DFT results

| Compound | Symmetry | Case | Method | Volume [Å³ per atom] | measured |
|---|---|---|---|---|---|
| zirconium nitride iodide (ZrNI) | P2_1/m, #11 | - | r2SCAN+rVV10 | 24 | - |
| ordered Cs0.5Li0.5InBr3 | F-43m, #216 | - | r²SCAN | 32 | - |
| ZnOs2O6 | P4_2/mnm, #136 | non-spin-polarized | r²SCAN | 11 | - |
| H3Si2BO4 | I4_1, #80 | - | PBE | 28 | - |
| Cs6PtI | Fm-3m, #225 | - | r²SCAN | 94 | - |
| MoNiP | P-62m, #189 | - | PBE | 12 | volume 12.24 Å³/atom (diffraction) |
| KInSn2S6 | P1, #1 | - | r2SCAN+rVV10 | 27 | - |
| Li4La3Ge4 | Immm, #71 | - | r2SCAN+rVV10 | 21 | volume 21.33 Å³/atom (200 K, diffraction) |